With DFT-HSE06, we obtain for CaMn2O4 [Pbcm] a highest zone-centre vibrational wavenumber from HSE06, excluding the LO shift of 739 cm⁻¹, a band strength A of the most intense infrared absorption with the HSE06 hybrid functional of 1506 km/mol per formula unit, a ΣI_IR/V (all modes, HSE06) of 75.97 km/mol per Å³ and a relative contribution of the most intense peak to the total infrared intensity at the HSE06 level of 26 %. Calculations on cubic AgS2 [Pa-3, No. 205] with DFT-HSE06 yield a highest zone-centre vibrational wavenumber from HSE06, excluding the LO shift of 575 cm⁻¹. With DFT-HSE06, we obtain for tetragonal MgMnGa4Se8 [P-4, No. 81] a highest zone-centre vibrational wavenumber from HSE06, excluding the LO shift of 298 cm⁻¹, a band strength A of the most intense infrared absorption with the HSE06 hybrid functional of 699 km/mol per formula unit, a ΣI_IR/V (all modes, HSE06) of 8.42 km/mol per Å³, a relative contribution of the most intense peak to the total infrared intensity at the HSE06 level of 23 % and a position of the strongest IR peak (HSE06) of 236 cm⁻¹. With DFT-HSE06, we obtain for MnSb2O6 [P-31m] a highest zone-centre vibrational wavenumber from HSE06, excluding the LO shift of 679 cm⁻¹, a band strength A of the most intense infrared absorption with the HSE06 hybrid functional of 2286 km/mol per formula unit, a ΣI_IR/V (all modes, HSE06) of 53.21 km/mol per Å³, a relative contribution of the most intense peak to the total infrared intensity at the HSE06 level of 39 % and a position of the strongest IR peak (HSE06) of 530 cm⁻¹. Calculations on rhombohedral GdCuO2 [R-3m, No. 166] with DFT-HSE06 yield a highest zone-centre vibrational wavenumber from HSE06, excluding the LO shift of 665 cm⁻¹, a dS/dΩ of the strongest Raman line with ω > 50 cm⁻¹ (HSE06) of 93.5 10⁻⁹ per cm and steradian, a total Raman scattering efficiency above 50 cm⁻¹ (HSE06, LO modes excluded) of 101.0 10⁻⁹ per cm and steradian, a strongest-peak-to-total Raman area ratio A_peak/A_total (HSE06) of 93 % and an ω of the strongest Raman mode in HSE06 of 356 cm⁻¹. Calculations on aragonite-type LaBO3 with HSE06+D3 yield a highest zone-centre vibrational wavenumber from HSE06, excluding the LO shift of 1420 cm⁻¹, a relative contribution of the most intense peak to the total infrared intensity at the HSE06 level of 29 %, a band strength A of the most intense infrared absorption with the HSE06 hybrid functional of 1176 km/mol per formula unit, a ΣI_IR/V (all modes, HSE06) of 68.00 km/mol per Å³ and a position of the strongest IR peak (HSE06) of 1308 cm⁻¹. Calculations on cubic Mg6MnS8 [Fm-3m, No. 225] with DFT-HSE06 yield a highest zone-centre vibrational wavenumber from HSE06, excluding the LO shift of 374 cm⁻¹, a band strength A of the most intense infrared absorption with the HSE06 hybrid functional of 6214 km/mol per formula unit, a ΣI_IR/V (all modes, HSE06) of 26.57 km/mol per Å³, a relative contribution of the most intense peak to the total infrared intensity at the HSE06 level of 85 % and a position of the strongest IR peak (HSE06) of 265 cm⁻¹. With DFT-HSE06, we obtain for orthorhombic RbAg2AsS4 [I222, No. 23] a highest zone-centre vibrational wavenumber from HSE06, excluding the LO shift of 412 cm⁻¹, a Raman scattering efficiency of the strongest peak in the 150–450 cm⁻¹ range (HSE06) of 1436.6 10⁻⁹ per cm and steradian, a total Raman scattering efficiency in the 150–450 cm⁻¹ range (HSE06, LO modes excluded) of 2641.9 10⁻⁹ per cm and steradian, a Raman area ratio A_peak/A_total (strongest peak within 150–450 cm⁻¹ over full spectrum, HSE06) of 43 % and a HSE06 frequency of the most intense Raman mode in the 150–450 cm⁻¹ range of 378 cm⁻¹. With DFT-HSE06, we obtain for cubic BaCu3Sn4O12 [Im-3, No. 204] a highest zone-centre vibrational wavenumber from HSE06, excluding the LO shift of 673 cm⁻¹, a dS/dΩ of the strongest Raman line with ω > 50 cm⁻¹ (HSE06) of 24.5 10⁻⁹ per cm and steradian, a total Raman scattering efficiency above 50 cm⁻¹ (HSE06, LO modes excluded) of 83.8 10⁻⁹ per cm and steradian and a strongest-peak-to-total Raman area ratio A_peak/A_total (HSE06) of 29 %. Calculations on orthorhombic CsCuZrSe3 [Cmcm, No. 63] with DFT-HSE06 yield a highest zone-centre vibrational wavenumber from HSE06, excluding the LO shift of 235 cm⁻¹, a Raman scattering efficiency of the strongest peak in the 150–450 cm⁻¹ range (HSE06) of 761.2 10⁻⁹ per cm and steradian, a total Raman scattering efficiency in the 150–450 cm⁻¹ range (HSE06, LO modes excluded) of 1094.5 10⁻⁹ per cm and steradian, a Raman area ratio A_peak/A_total (strongest peak within 150–450 cm⁻¹ over full spectrum, HSE06) of 40 % and a HSE06 frequency of the most intense Raman mode in the 150–450 cm⁻¹ range of 164 cm⁻¹. With HSE06+D3, we obtain for Cu2GeTeSe2 [Cmc21] a highest zone-centre vibrational wavenumber from HSE06, excluding the LO shift of 304 cm⁻¹, a relative contribution of the most intense peak to the total infrared intensity at the HSE06 level of 23 %, a band strength A of the most intense infrared absorption with the HSE06 hybrid functional of 125 km/mol per formula unit and a ΣI_IR/V (all modes, HSE06) of 4.04 km/mol per Å³. Calculations on trigonal Ni3O(OH)4 [P-3m1, No. 164] with HSE06+D3 yield a highest zone-centre vibrational wavenumber from HSE06, excluding the LO shift of 3896 cm⁻¹, a relative contribution of the most intense peak to the total infrared intensity at the HSE06 level of 50 %, a band strength A of the most intense infrared absorption with the HSE06 hybrid functional of 2387 km/mol per formula unit, a ΣI_IR/V (all modes, HSE06) of 51.15 km/mol per Å³ and a position of the strongest IR peak (HSE06) of 503 cm⁻¹. Calculations on tetragonal Ba2CoGe2O7 [P-421m, No. 113] with DFT-HSE06 yield a highest zone-centre vibrational wavenumber from HSE06, excluding the LO shift of 846 cm⁻¹, a band strength A of the most intense infrared absorption with the HSE06 hybrid functional of 1529 km/mol per formula unit, a ΣI_IR/V (all modes, HSE06) of 32.34 km/mol per Å³ and a relative contribution of the most intense peak to the total infrared intensity at the HSE06 level of 24 %. With DFT-HSE06, we obtain for CdTe a highest zone-centre vibrational wavenumber from HSE06, excluding the LO shift of 135 cm⁻¹, a band strength A of the most intense infrared absorption with the HSE06 hybrid functional of 248 km/mol per formula unit, a ΣI_IR/V (all modes, HSE06) of 3.49 km/mol per Å³, a relative contribution of the most intense peak to the total infrared intensity at the HSE06 level of 100 % and a position of the strongest IR peak (HSE06) of 135 cm⁻¹. When it is measured, the highest zone-centre phonon is 141 cm⁻¹ (Raman scattering). Calculations on GeH4 [P212121] with HSE06+D3 yield a highest zone-centre vibrational wavenumber from HSE06, excluding the LO shift of 2192 cm⁻¹, a relative contribution of the most intense peak to the total infrared intensity at the HSE06 level of 18 %, a band strength A of the most intense infrared absorption with the HSE06 hybrid functional of 231 km/mol per formula unit, a ΣI_IR/V (all modes, HSE06) of 20.18 km/mol per Å³ and a position of the strongest IR peak (HSE06) of 786 cm⁻¹. Calculations on NiTi2O2(PO4)2 [P21/c] with DFT-HSE06 yield a highest zone-centre vibrational wavenumber from HSE06, excluding the LO shift of 1168 cm⁻¹, a dS/dΩ of the strongest Raman line with ω > 50 cm⁻¹ (HSE06) of 655.2 10⁻⁹ per cm and steradian, a total Raman scattering efficiency above 50 cm⁻¹ (HSE06, LO modes excluded) of 1390.1 10⁻⁹ per cm and steradian, a strongest-peak-to-total Raman area ratio A_peak/A_total (HSE06) of 47 % and an ω of the strongest Raman mode in HSE06 of 721 cm⁻¹. Calculations on BaCoO2 [P3121] with DFT-HSE06 yield a highest zone-centre vibrational wavenumber from HSE06, excluding the LO shift of 632 cm⁻¹, a band strength A of the most intense infrared absorption with the HSE06 hybrid functional of 792 km/mol per formula unit, a ΣI_IR/V (all modes, HSE06) of 37.62 km/mol per Å³, a relative contribution of the most intense peak to the total infrared intensity at the HSE06 level of 31 % and a position of the strongest IR peak (HSE06) of 501 cm⁻¹. Calculations on orthorhombic GaAlN2 [Pna21, No. 33] with DFT-HSE06 yield a highest zone-centre vibrational wavenumber from HSE06, excluding the LO shift of 757 cm⁻¹, a band strength A of the most intense infrared absorption with the HSE06 hybrid functional of 840 km/mol per formula unit, a ΣI_IR/V (all modes, HSE06) of 90.15 km/mol per Å³ and a relative contribution of the most intense peak to the total infrared intensity at the HSE06 level of 21 %. Calculations on CaUO4 [R-3m] with DFT-HSE06 yield a highest zone-centre vibrational wavenumber from HSE06, excluding the LO shift of 727 cm⁻¹, a dS/dΩ of the strongest Raman line with ω > 50 cm⁻¹ (HSE06) of 853.4 10⁻⁹ per cm and steradian, a total Raman scattering efficiency above 50 cm⁻¹ (HSE06, LO modes excluded) of 1664.2 10⁻⁹ per cm and steradian, a strongest-peak-to-total Raman area ratio A_peak/A_total (HSE06) of 51 % and an ω of the strongest Raman mode in HSE06 of 530 cm⁻¹. Experimentally, it has a highest zone-centre phonon of 695 cm⁻¹ (powder, micro-Raman spectroscopy). Calculations on cubic LiCu4FeO8 [F-43m, No. 216] with DFT-HSE06 yield a highest zone-centre vibrational wavenumber from HSE06, excluding the LO shift of 690 cm⁻¹, a band strength A of the most intense infrared absorption with the HSE06 hybrid functional of 4845 km/mol per formula unit, a ΣI_IR/V (all modes, HSE06) of 60.72 km/mol per Å³, a relative contribution of the most intense peak to the total infrared intensity at the HSE06 level of 58 % and a position of the strongest IR peak (HSE06) of 428 cm⁻¹. Calculations on tetragonal Ag2CdSnTe4 [I-4, No. 82] with DFT-HSE06 yield a highest zone-centre vibrational wavenumber from HSE06, excluding the LO shift of 182 cm⁻¹, a band strength A of the most intense infrared absorption with the HSE06 hybrid functional of 213 km/mol per formula unit, a ΣI_IR/V (all modes, HSE06) of 2.71 km/mol per Å³, a relative contribution of the most intense peak to the total infrared intensity at the HSE06 level of 29 % and a position of the strongest IR peak (HSE06) of 181 cm⁻¹. Calculations on rhombohedral COS [R3m, No. 160] with HSE06+D3 yield a highest zone-centre vibrational wavenumber from HSE06, excluding the LO shift of 2088 cm⁻¹, a dS/dΩ of the strongest Raman line with ω > 50 cm⁻¹ (HSE06) of 784.6 10⁻⁹ per cm and steradian, a strongest-peak-to-total Raman area ratio A_peak/A_total (HSE06) of 84 %, a total Raman scattering efficiency above 50 cm⁻¹ (HSE06, LO modes excluded) of 938.0 10⁻⁹ per cm and steradian and an ω of the strongest Raman mode in HSE06 of 94 cm⁻¹. Experiment gives COS (R3m) a highest zone-centre phonon of 2004 cm⁻¹ (film, 65 K, infrared transmission at normal incidence). With DFT-HSE06, we obtain for monoclinic Gd5Ru2O12 [C2/m, No. 12] a highest zone-centre vibrational wavenumber from HSE06, excluding the LO shift of 737 cm⁻¹, a dS/dΩ of the strongest Raman line with ω > 50 cm⁻¹ (HSE06) of 25555.1 10⁻⁹ per cm and steradian, a total Raman scattering efficiency above 50 cm⁻¹ (HSE06, LO modes excluded) of 37252.6 10⁻⁹ per cm and steradian, a strongest-peak-to-total Raman area ratio A_peak/A_total (HSE06) of 69 % and an ω of the strongest Raman mode in HSE06 of 341 cm⁻¹. With HSE06+D3, we obtain for tetragonal LiOH [P4/nmm, No. 129] a highest zone-centre vibrational wavenumber from HSE06, excluding the LO shift of 3919 cm⁻¹, a relative contribution of the most intense peak to the total infrared intensity at the HSE06 level of 45 %, a band strength A of the most intense infrared absorption with the HSE06 hybrid functional of 470 km/mol per formula unit, a ΣI_IR/V (all modes, HSE06) of 42.42 km/mol per Å³ and a position of the strongest IR peak (HSE06) of 339 cm⁻¹. Measurements on it find a highest zone-centre phonon of 3678 cm⁻¹ (powder, infrared absorption).